| Formula | Space group | Case | experiment | Method | Remark | Result |
|---|---|---|---|---|---|---|
| Zn$_2$As$_2$O$_7$ (zinc pyroarsenate) | C2/m | +1% (010) biaxial strain | - | r2SCAN | - | unit-cell parameter a 6.717 angstrom; unit-cell parameter b 8.385 angstrom; lattice parameter c 4.855 angstrom; density 4.921 g/cc; average distance from each atom to its closest neighbor 1.751 angstrom; minimum first-shell coordination distance d$_{min}$ of O 1.685 angstrom |
| Hf$_7$VSi$_8$ | Pmmm | - | - | PBE | doubtful: it includes the strain energy of another functional's geometry | enthalpy of formation -0.4 eV per atom |
| BiSbSeTe$_2$ | - | 2D sheet | - | GLLB-SC | - | conduction-band effective mass 0.11 m0 |
| monoclinic Cr$_3$Se$_4$ | C2/m | +1.6% uniaxial deformation along [010] | - | PET-OMat-S (machine-learned potential) | - | E$_{strained}$ − E$_{unstrained}$ 1.370 meV per atom; uniaxial stress (tension positive) 1.318 GPa |
| orthorhombic ordered In0.5Ga0.25Al0.25As | #25 | - | - | PET-MAD-S 1.6+D3(BJ) (machine-learned potential) | - | mean atomic volume 25 Å3/atom |
| tetragonal molybdenum monoboride | - | ε$_{biax}$ = -2.4% in the (001) plane, all other strains zero | - | PET-OMAD-S (machine-learned potential) | - | E$_{strained}$ − E$_{unstrained}$ 26.03 meV per atom; average in-plane stress (tensile positive) -18.32 GPa |
| CrTaN$_2$ | P4/mmm | - | - | HSE06 | - | maximum local spin moment 3.164 Bohr magnetons |
| Ca$_6$SrGe | P4/mmm | lattice parameters set to SrCa$_6$Pb values | - | PBEsol | doubtful: the k-mesh, or the interpolation on it, may be too coarse | N(E) within ~0.2 eV of E$_F$ 0.857 states/eV per atom |
| Al$_3$BiO$_6$ | Cm | - | - | SevenNet-l3i5 (machine-learned potential) | without LO-TO splitting | highest Γ-point phonon frequency 753 cm⁻¹ |
| SrNa$_4$S$_2$F$_2$ | P4/mmm | - | - | PBE+D3(BJ) | - | density 2.041 g/cc; average distance from each atom to its closest neighbor 2.458 angstrom; unit-cell parameter a 4.236 angstrom; mean first-shell distance at the S site 2.797 angstrom |
| TiKPBr$_2$ | P$\bar{6}$m2 | - | - | PBE | - | N(E) within ~0.2 eV of E$_F$ 0.235 states/eV per atom |
| Mg$_2$Hg$_2$S$_3$Se | P3m1 | - | - | PET-OMAD-S (machine-learned potential) | - | stiffness matrix element C44 12.38 GPa; isotropic Poisson ratio (VRH) 0.378; polycrystalline longitudinal elastic wave velocity v$_l$ 3.733 km s⁻¹; polycrystalline transverse sound velocity 1.654 km s⁻¹; elastic Debye temperature θ$_D$ 190.7 K |
| Pb2HfZrS6 | Pmm2 | - | - | PET-OMat-S (machine-learned potential) | without LO-TO splitting | highest Γ-point phonon frequency 380 cm⁻¹ |
| LaRh2InSn | I4mm | - | - | LDA | - | N(E) within ~0.2 eV of E$_F$ 0.575 states/eV per atom |
| SnSiGe$_2$ | P$\bar{4}$m2 | +2.4% uniaxial deformation along [001] | - | PBE | - | average transverse strain -0.615 % |
| monoclinic ordered In0.75Ga0.125Al0.125N | #6 | - | - | PET-OMAD-S (machine-learned potential) | - | enthalpy of formation -0.2 eV per atom |
| SnSiO$_4$ | I$\bar{4}$ | - | - | SevenNet-0 (machine-learned potential) | - | G$_{VRH}$ 15.36 GPa; E$_{VRH}$ 35.94 GPa; stiffness matrix element C11 46.81 GPa; stiffness matrix element C12 -10.86 GPa; stiffness matrix element C13 14.39 GPa; stiffness matrix element C33 39.55 GPa |
| Pb$_2$FeTaO$_6$ (lead iron tantalate) | P4/mmm | ε$_{biax}$ = +2.4% in the (001) plane, all other strains zero | - | PET-OMat-S (machine-learned potential) | not the ground state | E$_{strained}$ − E$_{unstrained}$ 17.80 meV per atom; average in-plane stress (tensile positive) 8.424 GPa |
| wurtzite aluminum antimonide | - | 0.5 GPa | AlSb (F-43m) at ambient pressure: shear modulus = 31.9 GPa; AlSb (zincblende, F-43m) at ambient pressure: Young's modulus = 79.4 GPa (isotropic polycrystal average) | MACE-MPA-0 (machine-learned potential) | - | G$_{VRH}$ 24.34 GPa; E$_{VRH}$ 63.54 GPa; stiffness matrix element C11 88.84 GPa; stiffness matrix element C12 42.16 GPa; stiffness matrix element C13 33.33 GPa; stiffness matrix element C33 94.04 GPa |
| ZrHfGeSiO$_8$ | I$\bar{4}$ | -1.6% (001) biaxial strain | - | PBE | - | out-of-plane strain ε$_⊥$ for the (001) orientation 1.536 % |
| Co$_4$Fe | C2/m | +1% uniaxial deformation along [100] | - | PET-OMat-S (machine-learned potential) | - | E$_{strained}$ − E$_{unstrained}$ 0.988 meV per atom; uniaxial stress (tension positive) 2.764 GPa |
| PdFe | P-3m1 | - | - | PBEsol | - | mean atomic volume 13 Å3/atom |
| LiInH$_2$F$_2$ | R3m | - | - | PBEsol | - | reciprocal of the direction-averaged inverse hole effective mass 0.800 m0 |
| cubic lead hafnate | Pm$\bar{3}$m | - | PbHfO3 (Pbam): volume = 13.97 Å³/atom (diffraction) | r2SCAN | - | mean atomic volume 14 Å3/atom |
| Si$_2$CO$_6$ | C2 | 6 GPa | - | LDA | - | maximum distance from C to its first-shell neighbors 1.378 angstrom; relative volume variation -6.154 % |
| Pt4Tl2Bi3Br3 | - | sheet | - | HSE06@PBE | doubtful | valence band maximum below the vacuum level 5.6 eV |
| ZrHfBa$_2$O$_6$ | Fm$\bar{3}$m | -2% (001) biaxial strain | - | PBE | - | conduction-band effective mass 0.45 m0 |
| Al$_3$SbAs$_2$ | P3m1 | - | - | PBEsol | - | stiffness matrix element C13 34.50 GPa; stiffness matrix element C33 126.9 GPa; stiffness matrix element C44 30.40 GPa |
| Fe2PtNi9 | P4/mmm | +3% biaxial strain in the (001) plane | - | PBEsol | - | N(E) within ~0.4 eV of E$_F$ 1.052 states/eV per atom; spin polarisation near the Fermi level -54.70 %; maximum local spin moment 2.854 Bohr magnetons; E$_{strained}$ − E$_{unstrained}$ 14.70 meV per atom; average in-plane stress (tensile positive) 6.850 GPa |
| rock salt tin monosulfide | Fm$\bar{3}$m | - | SnS (gamma): bulk modulus = 86 GPa | PBE | - | compression modulus 54 GPa |
| MoHfN$_2$O$_2$ | C2/m | - | - | r2SCAN | - | enthalpy of formation -1.8 eV per atom |
| AlGaSc$_3$N$_5$ | Cm | - | - | PBE | - | conduction-band effective mass 0.36 m0 |